DFT results

Task: estimate the HSE result for SnInAgTe4 (#82).
Answer: E_f -0.32 eV per atom

Q: What does evGW0@r2SCAN give for Cu2MgGeSe4 (#121) (under uniaxial strain of -3% in the [001] direction)?
A: The calculated E_g is 1.01 eV.

Q: What does optB88-vdW give for ZnHg3S2Te2 (#25) (remark: without LO-TO splitting)?
A: The maximum zone-center phonon frequency (no LO-TO splitting) is 256 cm^-1.

Task: estimate the HSE result for Mn3TaS8 (#166).
Answer: net spin moment 0.83 μB/atom

Task: estimate the GGA-PBEsol result for Sr2IrH5 (I4mm) (+3.6% uniaxial strain along [001], other dimensions held) (remark: without LO-TO splitting).
Answer: maximum zone-center phonon frequency (no LO-TO splitting) 1948 cm^-1

Q: What does r²SCAN give for BaZrN2 (P4/nmm) (at 12 GPa)?
A: The minimum optical phonon frequency ω_min at the Γ point (imaginary modes negative) is 87.26 cm^-1, the mean electronic dielectric constant ε_∞ is 7.074 and the n_∞ (orientational average) is 2.660.

Q: What does vdW-DF2 give for TiAg5 (P4/mmm) (on the lattice of ZrAg5)?
A: The electronic DOS in a window of about ±0.2 eV centered on the Fermi energy is 0.605 states/eV per atom, the spin polarization near E_F is 10.73 % and the largest on-site spin moment is 0.866 Bohr magnetons.

Task: estimate the DFT-LDA result for ordered HgS0.8Se0.2 (#139).
Answer: E_f -0.14 eV per atom

Task: estimate the GGA-PBEsol result for Sn4Ni (#69).
Answer: V/N 23.2 A^3/atom

Q: What does rSCAN give for Ga2Sc6O (#225)?
A: The E_f is -1.06 eV per atom.

Task: estimate the SevenNet-l3i5 (machine-learned potential) result for Pd2Pt3 (#164).
Answer: minimum optical phonon frequency ω_min at the Γ point (imaginary modes negative) 41.07 cm^-1

Q: What does HSE give for PdNb2 (#69)?
A: The calculated E_g is 0.00 eV.

Q: What does HSE give for Sr6S5Se (#12) (+0.75% biaxial strain parallel to (001))?
A: The longest Se bond length in the first coordination shell is 3.097 angstrom and the out-of-plane strain ε_⊥ for the (001) orientation is -0.565 %.

Task: estimate the r²SCAN result for wurtzite BAs (+0.5% biaxial strain parallel to (10-10)).
Answer: minimum optical phonon frequency ω_min at the Γ point (imaginary modes negative) 139.1 cm^-1, direction-averaged lattice contribution to the thermal conductivity at 300 K 1034 W m-1 K-1, in-plane (⊥ c) lattice thermal conductivity at 300 K 1121 W m-1 K-1, c-axis κ_lat at 300 K 860.1 W m-1 K-1 and Tr(κ_L)/3 at 300 K with zero isotopic mass variance 1190 W m-1 K-1
Experimentally, unstrained BAs (zincblende, F-43m) has a thermal conductivity of 1300 W/(m K) (single crystal, 298 K, nearly defect-free), a thermal conductivity of 1180 W/(m K) (single crystal, 298 K, isotopically pure 11B, highest of many spots, time-domain thermoreflectance) and a thermal conductivity of 1200 W/(m K) (single crystal, two-step CVT growth).

Q: What does r²SCAN give for CsCdGaCl6 (P312)?
A: The V/N is 32.2 A^3/atom.

Task: estimate the MACE-MPA-0 (machine-learned potential) result for TaZr2SiC4 (#156) (+1.5% biaxial strain parallel to (11-20)).
Answer: minimum optical phonon frequency ω_min at the Γ point (imaginary modes negative) 60.16 cm^-1

Q: What does MACE-MPA-0 (machine-learned potential) give for NbLaBa2O6 (#148) (+0.8% biaxial strain parallel to (0001))?
A: The V/N is 16.8 A^3/atom.
As measured, unstrained NbLaBa2O6 (C2/m) has a volume of 15.61 Å³/atom (300 K, diffraction).

Q: What does r²SCAN give for Cs3TeH (Pm-3m)?
A: The V/N is 41.3 A^3/atom.

Q: What does optPBE-vdW give for PdTa3 (#223)?
A: The electronic DOS in a window of about ±0.2 eV centered on the Fermi energy is 1.071 states/eV per atom, the isotropic shear modulus μ (Hill approximation) is 83.94 GPa, the isotropic Young's modulus in the Voigt–Reuss–Hill (VRH) scheme is 221.5 GPa, the elastic constant C11 is 396.6 GPa, the elastic constant C12 is 108.0 GPa and the elastic constant C44 is 57.48 GPa.

Q: What does HSE12s give for CaPtSn (P4/nmm)?
A: The electronic DOS in a window of about ±0.2 eV centered on the Fermi energy is 0.457 states/eV per atom.

Q: What does N12 give for Cd4Mg2TeSSe4 (#12)?
A: The V/N is 22.1 A^3/atom.

Task: estimate the GGA-PBEsol result for FrCsBaSrF6 (F-43m).
Answer: calculated E_g 5.58 eV

Task: estimate the GGA-PBEsol result for SnZrCl6 (R-3) (remark: without LO-TO splitting).
Answer: maximum zone-center phonon frequency (no LO-TO splitting) 322 cm^-1

Q: What does r²SCAN give for In2LiSbTe2 (#119) (-1.5% biaxial strain parallel to (110))?
A: The minimum optical phonon frequency ω_min at the Γ point (imaginary modes negative) is 38.49 cm^-1.